Computed values

* VSnS4 (space group No. 65), at 6 GPa: GGA-PBEsol atomic volume 19.0 A^3/atom
* ordered YIn0.5Ga0.5S3 (space group No. 187), at 6 GPa: LDA atomic volume 21.3 A^3/atom
* ordered Hg0.5Zn0.5S (space group No. 8): LDA atomic volume 21.7 A^3/atom
* TlCl (space group Cmcm): PET-MAD-S 1.6 (machine-learned potential) atomic volume 30.8 A^3/atom; vs observed: TlCl (Pm-3m): volume 29.68 Å³/atom (diffraction)